{"compound": "SrRuZnH6 (strontium ruthenium zinc hydride)", "space_group": "R3m", "system": "on the lattice of SrRuCdH6", "method": "r2SCAN+D3(BJ)+SOC", "calculated band gap [eV]": 2.57}
{"compound": "half-Heusler BiPdEr", "method": "HSE03", "calculated band gap [eV]": 0.00}
{"compound": "RhB (rhodium boride)", "space_group": "P63/mmc", "method": "vdW-DF3-opt1", "calculated band gap [eV]": 0.00}
{"compound": "K2InBiCl6", "space_group": "R3", "system": "+3.38% shear strain between [11-20] and [0001]", "method": "rev-vdW-DF2", "calculated band gap [eV]": 2.39}
{"compound": "cristobalite-type AlPO4", "space_group": "I-4", "system": "+2.25% uniaxial strain along [100]", "method": "GAM", "calculated band gap [eV]": 5.41, "experimental value": "unstrained AlPO4 (phase not stated): optical gap = 8.1 eV"}
{"compound": "Cu2SiS3", "space_group": "Cmc21", "system": "-3% biaxial strain in the (001) plane, other dimensions held", "method": "TASK", "calculated band gap [eV]": 1.89, "experimental value": "unstrained Cu2SiS3 (Cc): band gap = 2.56 eV (powder)"}
{"compound": "Ta-Mn-V-Pt compound Ta2MnVPt4", "space_group": "Cmmm", "method": "HSE06", "calculated band gap [eV]": 0.00}
{"compound": "InAl3PAsSb2", "space_group": "Cm", "method": "r2SCAN", "calculated band gap [eV]": 0.88}
{"compound": "Ca-La-Pd-Cu compound CaLaPdCu", "space_group": "F-43m", "method": "HSE06", "calculated band gap [eV]": 0.00}
{"compound": "CaHfO3 (calcium hafnium oxide)", "space_group": "R-3", "method": "DD-RSH-CAM", "calculated band gap [eV]": 8.12}
{"compound": "Hg2Zn3S2Te3", "space_group": "Imm2", "system": "+1% uniaxial strain along [100]", "method": "HSE12+SOC", "calculated band gap [eV]": 0.85}
{"compound": "MgAg2GeS2Te2", "space_group": "Fmm2", "method": "PBEsol", "calculated band gap [eV]": 0.00}
{"compound": "PbRu2O6 (lead ruthenium oxide)", "space_group": "P-31m", "method": "r2SCAN", "calculated band gap [eV]": 0.00}
{"compound": "Mg3BeSe2Te2", "space_group": "Pmm2", "method": "r2SCAN+D3(BJ)", "calculated band gap [eV]": 2.67}
{"compound": "zinc blende CdS", "space_group": "F-43m", "method": "r2SCAN", "calculated band gap [eV]": 1.53, "experimental value": "band gap = 2.4 eV (sphalerite)"}
{"compound": "In2Sc3P2N3", "space_group": "C2/m", "method": "HSE06", "calculated band gap [eV]": 0.00}